First-principles data

Q: What does DFT (PBEsol) give for Sc4RuCu2Zn [#166]?
A: The elastic constant C33 is 181.4 GPa, the elastic constant C44 is 39.69 GPa, the Poisson's ratio (Hill average) is 0.317, the longitudinal speed of sound in a polycrystal is 5.281 km/s, the transverse speed of sound in a polycrystal is 2.736 km/s and the elastic Debye temperature is 356.5 K.

Task: estimate the r2SCAN meta-GGA result for ordered Sr0.8Ca0.2O [#87].
Answer: elastic constant C33 190.7 GPa, elastic constant C44 58.27 GPa, Poisson's ratio (Hill average) 0.232, longitudinal speed of sound in a polycrystal 6.205 km/s, transverse speed of sound in a polycrystal 3.664 km/s and elastic Debye temperature 473.8 K

Q: What does DFT (PBEsol) give for IrPtNi2Al4 [R-3m]?
A: The elastic constant C33 is 332.4 GPa, the elastic constant C44 is 50.87 GPa, the Poisson's ratio (Hill average) is 0.366, the longitudinal speed of sound in a polycrystal is 5.258 km/s, the transverse speed of sound in a polycrystal is 2.420 km/s and the elastic Debye temperature is 345.7 K.

Q: What does r2SCAN meta-GGA give for Sc4ZrN5 [#87]?
A: The elastic constant C33 is 459.8 GPa, the elastic constant C44 is 177.6 GPa, the Poisson's ratio (Hill average) is 0.191, the longitudinal speed of sound in a polycrystal is 9.633 km/s, the transverse speed of sound in a polycrystal is 5.954 km/s and the elastic Debye temperature is 866.4 K.

Task: estimate the DFT (PBEsol) result for CNAS (Ca3Al3Si2NbO14).
Answer: elastic constant C33 236.3 GPa, elastic constant C44 44.95 GPa, Poisson's ratio (Hill average) 0.322, longitudinal speed of sound in a polycrystal 6.914 km/s, transverse speed of sound in a polycrystal 3.544 km/s and elastic Debye temperature 519.3 K

Task: estimate the DFT (PBEsol) result for CaMg6Lu [#187].
Answer: elastic constant C33 81.02 GPa, elastic constant C44 20.55 GPa, Poisson's ratio (Hill average) 0.312, longitudinal speed of sound in a polycrystal 4.371 km/s, transverse speed of sound in a polycrystal 2.283 km/s and elastic Debye temperature 260.6 K

Q: What does r2SCAN meta-GGA give for GaO [P41212]?
A: The elastic constant C33 is 209.4 GPa, the elastic constant C44 is 44.98 GPa and the Poisson's ratio (Hill average) is 0.338.

Q: What does r2SCAN meta-GGA give for Zr4Si2CN [#164] (fixed Ti4Si2CN cell)?
A: The elastic constant C33 is 608.2 GPa, the elastic constant C44 is 258.3 GPa, the Poisson's ratio (Hill average) is 0.318, the longitudinal speed of sound in a polycrystal is 8.967 km/s, the transverse speed of sound in a polycrystal is 4.631 km/s and the elastic Debye temperature is 664.2 K.

Task: estimate the HSE06 hybrid DFT result for FrKNaBi [#164] (fixed FrKNaSb cell).
Answer: elastic constant C33 8.96 GPa, elastic constant C44 7.07 GPa, Poisson's ratio (Hill average) 0.229, longitudinal speed of sound in a polycrystal 2.077 km/s, transverse speed of sound in a polycrystal 1.232 km/s and elastic Debye temperature 114.7 K

Q: What does DFT (PBEsol) give for Ba2Ga3Al4Ge [#115]?
A: The elastic constant C33 is 99.56 GPa, the elastic constant C44 is 53.90 GPa, the Poisson's ratio (Hill average) is 0.212, the longitudinal speed of sound in a polycrystal is 4.731 km/s, the transverse speed of sound in a polycrystal is 2.861 km/s and the elastic Debye temperature is 335.5 K.

Task: estimate the r2SCAN meta-GGA result for MgZrPt [#189].
Answer: elastic constant C33 145.4 GPa, elastic constant C44 56.47 GPa, Poisson's ratio (Hill average) 0.378, longitudinal speed of sound in a polycrystal 4.385 km/s, transverse speed of sound in a polycrystal 1.943 km/s and elastic Debye temperature 245.3 K

Q: What does DFT (PBEsol) give for Zr4B2SbS [#187]?
A: The elastic constant C33 is 263.8 GPa, the elastic constant C44 is 114.6 GPa, the Poisson's ratio (Hill average) is 0.224, the longitudinal speed of sound in a polycrystal is 6.404 km/s, the transverse speed of sound in a polycrystal is 3.818 km/s and the elastic Debye temperature is 487.3 K.

Q: What does DFT (PBEsol) give for Ti2V2C3N [R-3m]?
A: The elastic constant C33 is 550.8 GPa, the elastic constant C44 is 233.7 GPa, the Poisson's ratio (Hill average) is 0.215, the longitudinal speed of sound in a polycrystal is 10.26 km/s, the transverse speed of sound in a polycrystal is 6.179 km/s and the elastic Debye temperature is 973.1 K.
When Ti2V2C3N (alloy, Fm-3m) is measured, the Poisson's ratio is 0.2 (sound velocity).

Task: estimate the DFT (PBEsol) result for Mo4W5 [#164] (fixed Ta4W5 cell).
Answer: elastic constant C33 388.7 GPa, elastic constant C44 135.0 GPa, Poisson's ratio (Hill average) 0.277, longitudinal speed of sound in a polycrystal 5.273 km/s, transverse speed of sound in a polycrystal 2.928 km/s and elastic Debye temperature 382.1 K

Q: What does B3LYP give for Sn2HfO4 [P42/mbc]?
A: The elastic constant C33 is 174.5 GPa, the elastic constant C44 is 27.38 GPa and the Poisson's ratio (Hill average) is 0.315.

Task: estimate the DFT (PBEsol) result for BaZrS3 [I4/mcm].
Answer: elastic constant C33 163.1 GPa, elastic constant C44 25.32 GPa, Poisson's ratio (Hill average) 0.298, longitudinal speed of sound in a polycrystal 5.247 km/s, transverse speed of sound in a polycrystal 2.813 km/s and elastic Debye temperature 323.6 K

Task: estimate the DFT (PBEsol) result for KTcCl6 [#166].
Answer: elastic constant C33 35.23 GPa, elastic constant C44 7.27 GPa, Poisson's ratio (Hill average) 0.381, longitudinal speed of sound in a polycrystal 2.715 km/s, transverse speed of sound in a polycrystal 1.190 km/s and elastic Debye temperature 136.8 K

Task: estimate the DFT (PBEsol) result for BaZnBiH [P3m1].
Answer: elastic constant C33 52.15 GPa, elastic constant C44 32.10 GPa, Poisson's ratio (Hill average) 0.215, longitudinal speed of sound in a polycrystal 3.334 km/s, transverse speed of sound in a polycrystal 2.009 km/s and elastic Debye temperature 230.6 K

Task: estimate the DFT (PBEsol) result for Pd2Al [#194].
Answer: elastic constant C33 294.9 GPa, elastic constant C44 42.00 GPa, Poisson's ratio (Hill average) 0.377, longitudinal speed of sound in a polycrystal 5.140 km/s, transverse speed of sound in a polycrystal 2.288 km/s and elastic Debye temperature 316.9 K

Task: estimate the r²SCAN+rVV10 result for WOCl4 [#79] (remark: doubtful: two programs disagree under rev-vdW-DF2).
Answer: elastic constant C33 84.03 GPa

Task: estimate the r2SCAN meta-GGA result for Nb2Ir3Ru3 [#164].
Answer: elastic constant C33 563.8 GPa, elastic constant C44 149.1 GPa, Poisson's ratio (Hill average) 0.285, longitudinal speed of sound in a polycrystal 5.857 km/s, transverse speed of sound in a polycrystal 3.212 km/s and elastic Debye temperature 435.5 K

Q: What does r2SCAN meta-GGA give for LaCoAl6 [#123]?
A: The elastic constant C33 is 165.3 GPa, the elastic constant C44 is 57.77 GPa, the Poisson's ratio (Hill average) is 0.242, the longitudinal speed of sound in a polycrystal is 6.437 km/s, the transverse speed of sound in a polycrystal is 3.757 km/s and the elastic Debye temperature is 468.9 K.

Q: What does DFT (PBEsol) give for ordered In0.25Ga0.75N [#160] (fixed InAl3N4 cell)?
A: The elastic constant C33 is 419.9 GPa, the elastic constant C44 is 65.98 GPa, the Poisson's ratio (Hill average) is 0.329, the longitudinal speed of sound in a polycrystal is 6.964 km/s, the transverse speed of sound in a polycrystal is 3.513 km/s and the elastic Debye temperature is 517.1 K.

Task: estimate the HSE06 hybrid DFT result for Sc2Pt9Ga [#123].
Answer: elastic constant C33 314.2 GPa, elastic constant C44 103.9 GPa, Poisson's ratio (Hill average) 0.329, longitudinal speed of sound in a polycrystal 4.460 km/s, transverse speed of sound in a polycrystal 2.251 km/s and elastic Debye temperature 302.2 K